Computed values

N12 predicts that rhombohedral Al5N2P2Sb in No. 160 has a cell volume per atom of 16.4 Å³/atom.
PBEsol gives orthorhombic Li3Na3TePo2 in No. 44 (+1.5% [001] uniaxial strain) a static dielectric constant κ of 9.3.
r2SCAN0 predicts that monoclinic Cd2Mg2TeS3 in No. 8 has a calculated band-gap energy of 2.81 eV.
r2SCAN gives orthorhombic Al2Co3Ge2 in No. 71 (remark: without LO-TO splitting) a maximum zone-center phonon frequency (no LO-TO splitting) of 390 cm-1.
HISS gives cubic MnZr3O in No. 221 a magnetic moment of 0.63 μB/atom.
As measured, unstrained Cu2Sc2Ba3O5S2 (I4/mmm) has a band gap of 3.27 eV (powder, diffuse reflectance). evGW@r2SCAN predicts that tetragonal Cu2Sc2Ba3O5S2 in No. 139 (-0.75% [001] uniaxial strain) has a calculated band-gap energy of 3.18 eV.
MACE-MPA-0 (machine-learned potential) gives tetragonal Sn2MnCr3 in No. 99 a c44 of 65.95 GPa, a νH of 0.235, a polycrystalline longitudinal sound velocity of 4.070 km s⁻¹, a transverse acoustic velocity vT in polycrystalline form of 2.396 km s⁻¹ and a Debye temperature from elastic constants of 321.5 K.
r2SCAN+SOC predicts that Y3AuZn2 in P-3m1 has a cell volume per atom of 22.7 Å³/atom.
N12 predicts that tetragonal AlCd2AgSe4 in No. 121 has a compression modulus of 52 GPa.
PBEsol predicts that orthorhombic Al3Cu2Ir in No. 65 has an electronic DOS in a window of about ±0.2 eV centered on the Fermi energy of 0.241 states/eV per atom, a Hill-averaged shear modulus GH of 66.66 GPa, a Young's modulus (Voigt–Reuss–Hill average) of 176.7 GPa, a Drude plasma energy ħω_p averaged over directions of 5.341 eV, a (ρλ)_avg over directions of 14.19 10⁻¹⁶ Ω m² and a νH of 0.325.
r2SCAN predicts that CdMg3Se4 in Pmm2 has a static dielectric constant κ of 7.4.
PBEsol gives orthorhombic MoTiTa2Si4 in No. 25 a compression modulus of 185 GPa.
HISS gives monoclinic NbLaSr2O6 in No. 12 a calculated minimum direct energy gap of 5.654 eV.
HSE06 predicts that LaTi2Si4 in I4/mmm (on the lattice of LaTi2Ga4) has a calculated band-gap energy of 0.00 eV.
LDA gives rhombohedral GeAs2S2Te2 in No. 160 a formation energy of -0.11 eV/atom.
PET-OMAD-S (machine-learned potential) gives cubic RhAgSrH6 in No. 216 a lowest Γ-point phonon frequency excluding acoustic modes (imaginary reported as negative) of -116.2 cm-1.
PBEsol+D3(BJ) gives rhombohedral ordered Cd0.4Hg0.6Te in No. 160 a cell volume per atom of 33.4 Å³/atom.
r2SCAN predicts that tetragonal MgZr2ScN in No. 123 (under biaxial strain of +0.8% in the (001) plane) has an electronic DOS in a window of about ±0.2 eV centered on the Fermi energy of 0.452 states/eV per atom, a strain energy per atom of 2.071 meV atom⁻¹ and an avg. in-plane stress (+ = tension) of 2.175 GPa.
r2SCAN gives trigonal EuMg2As2 in No. 164 (under biaxial strain of -1.5% in the (0001) plane) a lowest Γ-point phonon frequency excluding acoustic modes (imaginary reported as negative) of 100.1 cm-1.
mBEEF predicts that monoclinic CuZn2Au3Ni6 in No. 12 has an electronic DOS in a window of about ±0.4 eV centered on the Fermi energy of 0.610 states/eV per atom, a spin polarisation of the electronic states near the Fermi level of -57.25 % and a highest spin moment of any atom of 0.720 μ_B.
rVV10 gives monoclinic GaInSSe in No. 6 an electron effective mass m* of 0.08 m0.
TPSSh predicts that monoclinic TiIn2F6 in No. 12 (under +4.5% shear between [001] and [010]) has a calculated band-gap energy of 1.97 eV.
r2SCAN predicts that rhombohedral Au6Nb2Ta in No. 166 (under an applied pressure of 8 GPa) has a cell length a of 7.964 Å, a unit cell dimension c of 8.142 Å, a crystal density of 17.25 g/cm3, a ⟨dNN⟩ of 2.670 Å, a minimum distance from Au to its nearest neighbors of 2.653 Å and a maximum first-shell bond length around gold of 2.986 Å.
PET-OMAD-S (machine-learned potential) predicts that rhombohedral BiZr2NaTe2 in No. 166 (under an applied pressure of 4.5 GPa) (remark: doubtful: it relaxed to a cell whose proportions differ from the given one's by over 8%) has a cell volume per atom of 24.8 Å³/atom.